r2SCAN run on Cd6SnO8 (Fm-3m, cubic) finished: phonon thermal conductivity κ_ph in the direction where it is highest, from the Boltzmann equation with r2SCAN at 300 K = 4.28 W/(m K)
HSE06 run on Li2CdCl4 (Imma, orthorhombic) finished: computed direct gap E_g^dir = 5.14 eV, computed band gap in the presence of spin-orbit coupling = 5.13 eV, mass per unit volume = 2.92 g cm⁻³, signed distance to the hull of all other phases (positive above) = 9 meV per atom
r2SCAN run on MnFe2Co3 (P4/mmm, tetragonal) finished: average interband ε_2 from 800 to 2500 nm = 26.8, volume-normalized absorption cross-section of a small spherical particle in water, averaged over λ = 700–1350 nm = 4.7 μm² per μm³, volume-normalized absorption cross-section of a small spherical particle in water, averaged over λ = 400–700 nm = 11.6 μm² per μm³
Boltzmann equation in r2SCAN, with Ag's mass set to 63.5 run on Ag2MgSiSeS3 (Cm, monoclinic), temperature: 300, mass of: Ag, mass: 63.5 finished: average lattice thermal conductivity at 300 K (BTE, r2SCAN) with the atomic mass of one element changed = 1.04 W/(m K), maximum directional κ_L at 300 K from the r2SCAN phonon Boltzmann transport equation with one element's mass modified = 1.27 W/(m K), lowest directional κ_L at 300 K (r2SCAN, phonon BTE, mass of one element altered) = 0.87 W/(m K), lattice thermal conductivity anisotropy κ_max/κ_min at 300 K with one element's mass changed (BTE, r2SCAN) = 1.46, direction-averaged κ_L at 300 K without isotope scattering (r2SCAN phonon BTE, modified atomic mass for one element) = 1.05 W/(m K), mean fractional linewidth ⟨Γ/ω⟩ at T = 300 K from the phonon BTE (r2SCAN, one element assigned a different mass) = 5.75 %
r2SCAN run on MnFeCo6 (P4/mmm, tetragonal) finished: total magnetic moment per atom = 2.22 Bohr magnetons per atom
r2SCAN run on LaRhP (I41md, tetragonal) finished: mass per unit volume = 7.35 g cm⁻³, signed distance to the hull of all other phases (positive above) = -20 meV per atom, energy of cohesion = 5.65 eV/atom, N(E_F) = 0.50 per eV per atom
r2SCAN run on ScRh6Ge4 (P-6m2, hexagonal) finished: mass per unit volume = 9.55 g cm⁻³, signed distance to the hull of all other phases (positive above) = -7 meV per atom, energy of cohesion = 5.46 eV/atom, N(E_F) = 0.36 per eV per atom
Meep, on r2SCAN run on Hf6Zr3N (Cmc21, orthorhombic) finished: extinction ratio of the wire grid at 365 nm = 26.9 dB, transmission of the wire grid at 365 nm = 67 %
derived from AMSET without the carriers' screening of phonons (r2SCAN's bands fitted to HSE06's, with spin-orbit coupling), and from the phonons' Boltzmann equation (r2SCAN+rVV10) run on Mg4CdSe5 (P3m1) finished: peak n-type ZT at 900 K with the lattice thermal conductivity scaled from 300 K = 0.086
r2SCAN run on Fe12SiB5 (Immm) finished: formation energy per atom = -0.15 eV/atom
r2SCAN run on Gd3NSe3 (Pnma, orthorhombic) finished: bulk modulus B_0 = 61 GPa
r2SCAN run on Cu3GeS4 (I-42m) finished: volume per atom = 18.0 A^3/atom; vs experiment: Cu3GeS4 (C2/c): volume 28.57 Å³/atom (296 K, diffraction)
PBEsol run on zincblende aluminum arsenide finished: total magnetic moment per atom = 0.00 Bohr magnetons per atom
r2SCAN run on Ru3Si7 (Im-3m), (110) surface finished: surface energy = 1.51 J/m2
QSGW with the vertex run on chalcopyrite silver aluminium selenide finished: E_g (QSGW with vertex corrections) = 2.91 eV, lowest direct QP bandgap (QSGW incl. vertex correction) = 2.91 eV; vs experiment: band gap 2.55 eV, band gap 2.55 eV (chalcopyrite)
LDA against the same mixture relaxed again run on MgZn3Te4 (I-42m, tetragonal), compare: mixture finished: LDA energy relative to the mixture of competing phases = 14 meV per atom